## InAlN2 (space group P3m1)
DFT (PBEsol) results
computed minimum direct band gap: 0.936 eV
experiment: Al0.5In0.5N (alloy, wurtzite, P63mc): optical gap 2.56 eV (film, sputtered on sapphire, degenerate n-type 10^20-10^21 cm-3, Burstein-Moss shifted)

## Pt3Fe (space group Pm-3m), on the lattice of Ni3Fe
DFT (PBE) results
elastic-constant Debye temperature TD: 505.1 K

## InGaSeTe (space group Cm), -0.5% biaxial strain in the (100) plane
DFT (PBEsol) results
mean density of states in a window of roughly ±0.4 eV centred on EF: 0.406 states/eV per atom
energy relative to the unstrained structure: 0.489 meV/atom
average in-plane normal stress (+ tensile, − compressive): -0.561 GPa

## TaNbC (space group P3m1)
DFT (r2SCAN) results
mass per unit volume: 11.32 g/cm³
mean nearest-neighbor separation: 2.192 Å
lattice parameter a: 3.123 Å
unit cell dimension c: 4.964 Å
⟨d⟩ from the Nb site to its 3 NNs: 2.202 Å

## NaBiTe2 (space group P4/mmm)
rSCAN results
mean density of states in a window of roughly ±0.2 eV centred on EF: 0.163 states/eV per atom

## ordered In0.125Ga0.625Al0.25Se (space group P3m1), +1.5% biaxial strain in the (0001) plane
PBE+D3(BJ) results
lattice parameter a: 3.852 Å
unit cell dimension c: 31.95 Å
mass per unit volume: 4.648 g/cm³
mean nearest-neighbor separation: 2.506 Å
smallest first-neighbour distance of gallium: 2.455 Å
largest Ga–ligand distance in the first coordination shell: 2.615 Å

## zincblende zinc(II) selenide (space group F-43m), -0.75% biaxial strain in the (110) plane
rSCAN results
energy relative to the unstrained structure: 0.969 meV/atom
average in-plane normal stress (+ tensile, − compressive): -0.821 GPa

## bcc tungsten
WC results
mean atomic volume: 16 Å³/atom
experiment: volume 15.85 Å³/atom (298 K, diffraction)

## IrCo (space group Pm)
PET-OMat-S (machine-learned potential) results
heat of formation: 0.1 eV/atom

## MnFeCo2 (space group Imm2), +2.4% biaxial strain in the (001) plane
DFT (PBEsol) results
remark: doubtful
energy relative to the unstrained structure: 14.30 meV/atom

## Ni4As3Bi (space group Pmm2), -1.5% uniaxial strain along [100], other dimensions held
MACE-MPA-0 (machine-learned potential) results
energy relative to the unstrained structure: 2.231 meV/atom
applied uniaxial stress (σ > 0 for tension): -3.066 GPa

## HfVO4 (space group I41md)
DFT (PBEsol) results
remark: doubtful: the average over energy may be far from the value at the Fermi level itself, and can even change the other way
mean density of states in a window of roughly ±0.4 eV centred on EF: 0.357 states/eV per atom

## Ca3Pb3Nb4S16 (space group C2/m)
HSE06@PBE results
computed VBM–CBM gap: 2.3 eV

## CeTe3, sheet, -1% biaxial strain in its plane
DFT (PBE) results
remark: doubtful
mean density of states in a window of roughly ±0.2 eV centred on EF: 1.600 states/eV per atom
spin polarization P close to the Fermi level: 82.02 %

## LuTe (space group F-43m)
DFT (PBEsol) results
mass per unit volume: 6.919 g/cm³
mean nearest-neighbor separation: 2.868 Å
lattice parameter a: 6.623 Å
shortest interatomic distance involving Lu: 2.868 Å

## Y3Sc2In3N8 (space group Cm)
DFT (r2SCAN) results
heat of formation: -1.3 eV/atom

## GaAl5P6 (space group Cm), -0.8% uniaxial strain along [010]
SevenNet-0 (machine-learned potential) results
mean atomic volume: 21 Å³/atom

## SnZnO2 (space group P4mm)
rVV10 results
mean atomic volume: 17 Å³/atom

## RbBiO3 (space group Pm-3m)
DFT (PBEsol) results
mean atomic volume: 15 Å³/atom

## CaHgFe4O8 (space group R3m)
DFT (PBE) results
net spin moment: 0.6 μB/atom

## rubidium niobate (RbNbO3) (space group Amm2), on the lattice of KNbO3
hybrid DFT (HSE06) results
computed VBM–CBM gap: 3.4 eV

## CdPbS2 (space group P-4m2)
BLYP results
remark: without LO-TO splitting
highest Γ-point phonon frequency: 238 1/cm

## In3B5N8 (space group C2)
DFT (PBE) results
conduction-band effective mass: 0.40 m_0

## Fe2Ni (space group C2/m), -0.5% biaxial strain in the (001) plane
MEAM (force field) results
energy relative to the unstrained structure: 0.389 meV/atom
average in-plane normal stress (+ tensile, − compressive): -1.075 GPa